| compound | symmetry | method | result | experimental value |
|---|---|---|---|---|
| Mn(IO$_3$)$_2$ | P2$_1$, monoclinic | r2SCAN meta-GGA | theoretical density 4.84 g/cm3; formation energy ΔE$_{cp}$ relative to the most competing phases 75 meV per atom; cohesive energy of the solid 3.26 eV atom⁻¹ | Mn(IO3)2 (hexagonal): density 4.934 g/cm³ (single crystal, from lattice constants, X-ray diffraction) |
| KCuNiO$_3$ | C2/c, monoclinic | r2SCAN meta-GGA | largest atomic magnetic moment 0.69 μ_B; μ_0M_s 0.00 T; E(lowest non-FM order) − E(FM) -8.4 meV per magnetic atom | - |
| PaOs$_4$B$_4$ | P4$_2$/n, tetragonal | r2SCAN meta-GGA | theoretical density 15.23 g/cm3; cohesive energy of the solid 7.48 eV atom⁻¹; density of states at the Fermi level 0.39 per eV per atom | - |
| A15 Ta$_3$Sn | - | DFT (PBE) | atomic volume 18.8 Å3/atom | volume 18.36 Å³/atom (diffraction) |